formula & space group & system & method & remark & result & experiment \\
\hline
monoclinic Ga$_{2}$S$_{3}$ & Cc & - & BEEF-vdW & - & E$_{f}$ -0.7 eV atom⁻¹ & formation enthalpy = -516 kJ/mol (298 K, thermochemical tables) \\
C2 S1 Sc4 Se1 & P$\bar{6}$m2 & - & DFT-PBEsol & - & E$_{f}$ -1.3 eV atom⁻¹ & - \\
Cu2 Ga1 Mg1 & C2/m & - & DFT-r2SCAN & - & electronic DOS in a window of about ±0.4 eV centered on the Fermi energy 0.253 states/eV per atom & - \\
CsNaSe & P-6m2 & - & PET-OMAD-S (machine-learned potential) & - & V/N 35 Å³/atom & CsNaSe (P4/nmm): volume = 33.56 Å³/atom (diffraction) \\
Si2C3 & I-4m2 & at 10 GPa & PBEsol+D3(BJ) & - & calculated minimum direct band gap 1.455 eV & - \\
Ag1 Al3 Zr2 & R$\bar{3}$m & - & PET-OMat-S (machine-learned potential) & - & V/N 18 Å³/atom & - \\
La1 P1 Pt1 & P$\bar{6}$m2 & - & PET-OMAD-S (machine-learned potential) & - & V/N 21 Å³/atom & - \\
Mo1 Si2 Ti1 & Pmm2 & - & DFT-PBEsol & - & V/N 14 Å³/atom & - \\
Lu1 N3 Zr2 & I4/mmm & - & DFT-PBEsol & - & V/N 12 Å³/atom & - \\
Br1 H1 I1 Sc1 & P6$_{3}$mc & - & r2SCAN+D3(BJ) & - & calculated band gap 2.5 eV & - \\
Pb2 Se3 Te1 Zn2 & R3m & using the Cd$_{2}$Zn$_{2}$Se$_{3}$Te cell parameters & DFT-PBEsol & - & lowest zone-center optical phonon frequency (negative if imaginary) -43.57 1/cm & - \\
Cd2Zn4SeS5 & P1 & +3% uniaxial strain along [001], other dimensions held & DFT-PBEsol & - & low-frequency dielectric constant 10 & - \\
Cl6 Ge1 K2 Zn1 & R3 & biaxially strained by -1.5% in the (10$\bar{1}$0) plane & B3LYP & - & calculated minimum direct band gap 5.241 eV; E(ε) − E(0) 0.598 meV atom⁻¹; average in-plane stress (tensile positive) -0.172 GPa & - \\
polar orthorhombic HfO$_{2}$ & Pca2$_{1}$ & biaxially strained by -1% in the (001) plane & DFT-PBEsol & - & lowest zone-center optical phonon frequency (negative if imaginary) 122.8 1/cm; lattice thermal conductivity at 300 K, averaged over x, y and z 12.86 W m-1 K-1; average lattice thermal conductivity of the isotopically pure crystal at 300 K 12.90 W m-1 K-1 & unstrained HfO2 (phase not stated): thermal conductivity = 1.14 W/(m K) (298 to 698 K) \\
BaSrCd4N4 & C2/m & - & PET-OMAD-S (machine-learned potential) & - & E$_{f}$ 0.0 eV atom⁻¹ & - \\
shcherbinaite (V$_{2}$O$_{5}$) & - & +4.5% strain along [010], no Poisson relaxation & DFT-PBEsol & without LO-TO splitting & top zone-centre optical mode 1020 1/cm & unstrained V2O5 (Pmmn): highest zone-centre phonon = 992 cm⁻¹ (Raman spectroscopy) \\